formula  symmetry  case  experiment  functional  remark  computed VBM–CBM gap [eV]
Ge₃O₈Si  Cmmm  -  -  r2SCAN  doubtful: two programs disagree under PBEsol  3.11
Ag₄Cl₅Na  I4/mmm  -  -  HSE06  -  2.66
BiO₄Sc  C2/c  -  -  MVS  -  1.99
CrNi₅  Cmmm  -  -  OFR2  -  0.00
AlNaSe₂  C2  uniaxial strain ∥ [010]: -1.2%  -  LDA  -  2.46
Bi₂BrO₄Y  P4/mmm  -  -  r2SCAN  -  1.81
fluorite-type SrCl2  Fm-3m  -  band gap 7.5 eV (Cl K and L2)  HSE06@PBE  -  6.69
HfPtS₆Ti  P3m1  -  -  r2SCAN+rVV10  -  0.45
Ba₂BrH₃  P3̄m1  -  -  DD-RSH-CAM  -  3.95
Cl₂FrK  R3̄m  -  -  PBEsol  -  4.51
AlSe₃TeTlZn  P1  -  -  evGW@r2SCAN  -  1.53
WCoNiSi3  Pmm2  -  -  PBEsol+DMFT  -  0.00
Ag₂BPt₆  Fm3̄m  -  -  HSE06  -  0.00
C₃Mo₂Ta  P6̄m2  -  -  WC  -  0.00
zincblende SeZn  -  +3% [001] uniaxial strain, lateral dimensions fixed  unstrained SeZn (F-43m): band gap 2.8 eV (0 K)  PBEsol  -  1.08
TiZrSnS2Se4  Cm  -  -  r2SCAN  -  0.35
GaIn4BAs6  Cm  -  -  HSE06  -  0.24
Sr2GeO4  I4/mmm  -  -  HSE06  -  4.59
B8 BaO  -  -1% (101̄0) biaxial strain  unstrained BaO (rocksalt, Fm-3m): band gap 4.0 eV  PBEsol  -  2.40
LiSe  Cmce  -  -  HSE06  -  1.70
ferroelectric orthorhombic HfO₂  -  -  HfO2 (phase not stated): band gap 5.5 eV (bulk)  DSH  -  6.93
B2AsBi  P-4m2  on the lattice of B2AsSb  -  LDA  -  0.27
Hf₂MgRh  P4mm  under an applied pressure of 6 GPa  -  revTPSS  -  0.00
CdNiRhSc  F4̄3m  -  -  HSE06  -  0.00
Pb2Cd2Se3Te  Pm  -  -  evGW0@r2SCAN  -  1.29
Hf₂N₂Sc  Immm  in the unit cell of ScTi₂N₂  -  optB86b-vdW  -  0.00
HfMoZr  P3m1  -  -  HSE06  -  0.00
CaHf₂O₆Pb  Imm2  in the unit cell of SrPbHf₂O₆  -  DD-r2SCANH  -  5.08
Al₃Ga₂N₃P₂  R3m  -  -  BLYP  -  0.00
Ba₂CdO₆Te  R3̄  -  Ba2CdO6Te (I4/m): band gap 3.3 eV (powder, diffuse reflectance)  r2SCAN  -  1.93
Ca₂GaInN₂  P4mm  -  -  HSE06  -  0.00
Sc2SeTe  P63/mmc  -  -  LDA  -  0.00